Simulation summary

Formula & Symmetry & System & Functional & Volume per atom [A^3/atom] & measured \\
\hline
Li2Ag & P6/mmm & - & PBE & 16 & - \\
scandium gallium nitride Sc$_{3}$GaN$_{4}$ & C2/m, monoclinic & - & PET-OMat-S+D3(BJ) (machine-learned potential) & 11 & - \\
barium aluminum zirconium oxide BaAl$_{2}$ZrO$_{6}$ & R32, rhombohedral & under an applied pressure of 4 GPa & PBE & 11 & - \\
rock-salt LiCl & - & under an applied pressure of 6 GPa & LDA & 14 & LiCl (Fm-3m) at ambient pressure: volume = 17.00 Å³/atom (diffraction) \\
SiO2 & P6222 & +1.5% uniaxial strain along [1-100] & PBEsol & 14 & unstrained SiO2 (P6222): volume = 13.23 Å³/atom (diffraction) \\
Ni2AuPb & Fm-3m & - & PBEsol & 15 & - \\
Ti2Si2N4SO & Cm & -1.5% biaxial strain in the (001) plane & MACE-MPA-0+D3(BJ) (machine-learned potential) & 13 & - \\
zinc-blende SnGe & - & - & LAK & 31 & - \\
Ge2 N4 Si1 & P2$_{1}$/m, monoclinic & (001)-plane biaxial strain: +1.5% & LDA & 12 & - \\
KTi2CP & P4mm & - & PBEsol & 21 & - \\
tin cadmium oxide SnCdO$_{2}$ & P4mm, tetragonal & under an applied pressure of 1 GPa & rev-vdW-DF2 & 18 & - \\
cobalt nickel silicide Co$_{3}$NiSi$_{8}$ & C2/m, monoclinic & -1% strain applied along the [010] axis & r2SCAN & 13 & - \\